At the band alignment in G0W0 (on r2SCAN's bands) level, As₂Se₂S (1 0 0) [Pnma, #62] shows a G0W0 ionization potential of the most stable surface of 5.82 eV and a G0W0 electron affinity of 4.73 eV.
According to band alignment in G0W0 (on r2SCAN's bands), CaFe2O4-type calcium gallate (0 0 1) has a G0W0 ionization potential of the most stable surface of 6.91 eV and a G0W0 electron affinity of the most stable surface of 1.12 eV.
According to band alignment in G0W0 (on r2SCAN's bands), the (0001) surface of 1T-ZrSe2 [P-3m1] has a G0W0 ionization potential of the most stable surface of 6.64 eV and a G0W0 electron affinity of 5.33 eV. In the lab, ZrSe2 (P-3m1) shows an ionisation energy of 6.12 eV (single crystal, (001) face, photoemission) and an electron affinity of 5.02 eV ((001) face, photoemission threshold minus known band gap).
According to band alignment in G0W0 (on r2SCAN's bands), the (210) surface of Mg4HgS5 [I-4] has a G0W0 ionization potential of the most stable surface of 7.83 eV and a G0W0 electron affinity of 3.63 eV.
At the band alignment in G0W0 (on r2SCAN's bands) level, SmTlTe₂ (0001) [R3̄m, #166] (remark: 4f levels left out) shows a G0W0 ionization potential of the most stable surface of 4.19 eV and a G0W0 electron affinity of 2.76 eV.
At the band alignment in G0W0 (on r2SCAN's bands) level, lead cyanamide (0 0 1) [Pnma, #62] shows a G0W0 ionization potential of the most stable surface of 5.57 eV and a G0W0 electron affinity of 2.62 eV.
According to band alignment in G0W0 (on r2SCAN's bands), the (10-14) surface of magnesite (MgCO3) [R-3c] has a G0W0 ionization potential of the most stable surface of 9.76 eV and a G0W0 electron affinity of the most stable surface of 0.60 eV.
According to band alignment in G0W0 (on r2SCAN's bands), GaLaBaO₄ (0 1 1) [P2₁2₁2₁, #19] (remark: about 0.7 eV more on a face of like energy) has a G0W0 ionization potential of the most stable surface of 6.58 eV and a G0W0 electron affinity of 0.09 eV.
At the band alignment in G0W0 (on r2SCAN's bands) level, the (010) surface of beta-Ga2Se3 [Cc] shows a G0W0 ionization potential of the most stable surface of 6.49 eV and a G0W0 electron affinity of the most stable surface of 4.00 eV.
According to band alignment in G0W0 (on r2SCAN's bands), Sn₃IrS (1 1 1) [C2/c, #15] has a G0W0 ionization potential of the most stable surface of 4.80 eV and a G0W0 electron affinity of 4.43 eV.
At the band alignment in G0W0 (on r2SCAN's bands) level, InCdPS (011̄8) [R3m, #160] shows a G0W0 ionization potential of the most stable surface of 6.36 eV and a G0W0 electron affinity of 4.66 eV.
According to band alignment in G0W0 (on r2SCAN's bands), magnesium orthostannate (0 1 0) [Imma, #74] has a G0W0 ionization potential of the most stable surface of 7.59 eV and a G0W0 electron affinity of the most stable surface of 3.30 eV.
At the G0W0@r2SCAN, with the vacuum from r2SCAN level, the (110) surface of thortveitite-type Sc2Ge2O7 [C2/m] shows a G0W0 ionization potential of the most stable surface of 9.44 eV and a G0W0 electron affinity of the most stable surface of 2.28 eV.
According to band alignment in G0W0 (on r2SCAN's bands), Zn₂CdMgSe₄ (1 0 2) [I4̄, #82] has a G0W0 ionization potential of the most stable surface of 7.12 eV and a G0W0 electron affinity of 4.22 eV.
According to band alignment in G0W0 (on r2SCAN's bands), GePN₃ (1 0 0) [P2₁, #4] (remark: about 1.4 eV less on a face of like energy) has a G0W0 ionization potential of the most stable surface of 9.73 eV and a G0W0 electron affinity of 3.68 eV.
According to band alignment in G0W0 (on r2SCAN's bands), alpha-alumina (0001) [R3̄c, #167] (remark: about 0.6 eV more on a face of like energy) has a G0W0 ionization potential of the most stable surface of 8.60 eV and a G0W0 electron affinity of the most stable surface of -1.11 eV. Experiment gives Al2O3 (amorphous) an electron affinity of 3 eV.
According to band alignment in G0W0 (on r2SCAN's bands), Ca₂NaIO₆ (0 1 1) [P2₁/c, #14] has a G0W0 ionization potential of the most stable surface of 6.85 eV and a G0W0 electron affinity of the most stable surface of 0.90 eV.
According to band alignment in G0W0 (on r2SCAN's bands), WDySrKO₆ (1 0 0) [F4̄3m, #216] (remark: the crystal distorts in a learned potential; 4f levels left out) has a G0W0 ionization potential of the most stable surface of 5.60 eV and a G0W0 electron affinity of 1.13 eV.
According to band alignment in G0W0 (on r2SCAN's bands), the (010) surface of Li5AlCl8 [Cmmm] has a G0W0 ionization potential of the most stable surface of 9.78 eV and a G0W0 electron affinity of the most stable surface of 1.05 eV.
According to band alignment in G0W0 (on r2SCAN's bands), AlGaSb₂ (112̄0) [R3m, #160] has a G0W0 ionization potential of the most stable surface of 5.46 eV and a G0W0 electron affinity of 4.27 eV.
At the band alignment in G0W0 (on r2SCAN's bands) level, the (0001) surface of Sn2As2Te5 [P-3m1] shows a G0W0 ionization potential of the most stable surface of 5.05 eV and a G0W0 electron affinity of 4.73 eV.
At the band alignment in G0W0 (on r2SCAN's bands) level, HgMgS₂ (0 0 1) [P4̄m2, #115] shows a G0W0 ionization potential of the most stable surface of 7.14 eV and a G0W0 electron affinity of 4.68 eV.
According to band alignment in G0W0 (on r2SCAN's bands), the (001) surface of NaGa(SO4)2 [C2/m] has a G0W0 ionization potential of the most stable surface of 8.24 eV and a G0W0 electron affinity of -0.19 eV.
At the band alignment in G0W0 (on r2SCAN's bands) level, the (10-12) surface of Ca3(BO3)As [P63/mmc] shows a G0W0 ionization potential of the most stable surface of 4.08 eV and a G0W0 electron affinity of 0.37 eV.
According to band alignment in G0W0 (on r2SCAN's bands), Sc₂GeO₅ (1 0 0) [C2/c, #15] (remark: about 0.9 eV more on a face of like energy) has a G0W0 ionization potential of the most stable surface of 8.24 eV.
According to band alignment in G0W0 (on r2SCAN's bands), YLa₃O₆ (1 1 1) [Ia3̄, #206] has a G0W0 ionization potential of the most stable surface of 6.40 eV and a G0W0 electron affinity of 1.35 eV.
At the band alignment in G0W0 (on r2SCAN's bands) level, BaO₃ (0 1 0) [Aea2, #41] (remark: about 0.9 eV less on a face of like energy) shows a G0W0 ionization potential of the most stable surface of 6.57 eV and a G0W0 electron affinity of 0.85 eV.
At the band alignment in G0W0 (on r2SCAN's bands) level, TiY₄Si₂O₉F₆ (1 0 0) [Cmcm, #63] shows a G0W0 ionization potential of the most stable surface of 8.96 eV and a G0W0 electron affinity of the most stable surface of 3.26 eV.
According to band alignment in G0W0 (on r2SCAN's bands), Al₂GaInO₆ (0 1 0) [Cm, #8] has a G0W0 ionization potential of the most stable surface of 9.37 eV and a G0W0 electron affinity of the most stable surface of 3.81 eV.
At the band alignment in G0W0 (on r2SCAN's bands) level, InY₃O₆ (213̄4) [R3̄, #148] shows a G0W0 ionization potential of the most stable surface of 6.82 eV and a G0W0 electron affinity of the most stable surface of 1.06 eV.
At the band alignment in G0W0 (on r2SCAN's bands) level, Cd₂HgTe₃ (0 1 0) [Cc, #9] shows a G0W0 ionization potential of the most stable surface of 6.06 eV and a G0W0 electron affinity of 5.01 eV.
According to band alignment in G0W0 (on r2SCAN's bands), Ca₂Cl₃F (2 1 1) [Ibam, #72] has a G0W0 ionization potential of the most stable surface of 9.13 eV and a G0W0 electron affinity of the most stable surface of 1.01 eV.